First-principles data

crystal; space group; system; method; remark; ω_max(Γ) [cm-1]; experiment
orthorhombic SrCl₂; Pnnm, No. 58; -; GGA-PBEsol; without LO-TO splitting; 230; -
tetragonal SnS₂; P4₂/mnm, No. 136; -; GGA-PBE; without LO-TO splitting; 338; SnS2 (P-3m1): highest zone-centre phonon 339 cm⁻¹ (single crystal, room-temperature far-infrared reflectivity)
rhombohedral GaAlAsSb; R3m, No. 160; -; LDA; without LO-TO splitting; 329; -
Ti3Nb3Al2C4; P3m1; -; PET-MAD-S 1.6 (machine-learned potential); without LO-TO splitting; 666; -
tetragonal KLaHf₂O₆; P4/mmm, No. 123; at p = 1.5 GPa; MACE-MPA-0+D3(BJ) (machine-learned potential); without LO-TO splitting; 797; -
CsCl-type CsBr; -; (110) in-plane biaxial strain of +2.4%; GGA-PBE; without LO-TO splitting; 58; unstrained CsBr (Pm-3m): highest zone-centre phonon 76.39 cm⁻¹ (measured phonon dispersion)
In2NAs; R3m; -3% biaxial strain in the (0001) plane, other dimensions held; GGA-PBE; without LO-TO splitting; 474; -
WMoSe4; P-6m2; -1.5% uniaxial strain along [0001]; PBE+D3(BJ); without LO-TO splitting; 350; -
tetragonal TiNbCN; P4/mmm, No. 123; -; r²SCAN; without LO-TO splitting; 581; -
NaZnAs; P4/nmm; +2.25% biaxial strain in the (001) plane; GGA-PBEsol; without LO-TO splitting; 224; -
MnZn5O6; P3m1; -; PET-OMat-S (machine-learned potential); without LO-TO splitting; 524; -
tiemannite (HgSe); -; (111) in-plane biaxial strain of -2.4%; r²SCAN; without LO-TO splitting; 127; unstrained HgSe (F-43m): highest zone-centre phonon 132 cm⁻¹ (far-infrared reflectivity)
orthorhombic SnGeSi₂O₈; Imm2, No. 44; -; rigid-ion Morse (force field); without LO-TO splitting; 1025; -
orthorhombic InAlPAs; Pmm2, No. 25; -; GGA-PBE; without LO-TO splitting; 393; -
orthorhombic Cs₂Pt₃S₂Se₂; Fmm2, No. 42; +3% strain along [100], no Poisson relaxation; GGA-PBEsol; without LO-TO splitting; 346; -
orthorhombic Ba₃SrSn₂O₈; Amm2, No. 38; -; MACE-MPA-0 (machine-learned potential); without LO-TO splitting; 673; -
tetragonal ordered AlP₀.₅Sb₀.₅; P-4m2, No. 115; -; GGA-PBEsol; without LO-TO splitting; 385; -
trigonal Ga₂CO; P3m1, No. 156; -; GGA-PBE; without LO-TO splitting; 637; -
AlNbO4; Pnc2; -; GGA-PBE; without LO-TO splitting; 844; -
orthorhombic CoAgGe₂; Pmn2₁, No. 31; -; MACE-MPA-0 (machine-learned potential); without LO-TO splitting; 254; -
Pd2Au; Immm; +6.75% shear strain between [100] and [010]; PET-MAD-S 1.6 (machine-learned potential); without LO-TO splitting; 183; -
θ-CuGa₂; -; (001) in-plane biaxial strain of +3%; GGA-PBEsol; without LO-TO splitting; 249; -
hcp Cu; -; -; GGA-PBE; without LO-TO splitting; 245; -
HgZnSSe; R3m; -; LDA; without LO-TO splitting; 280; -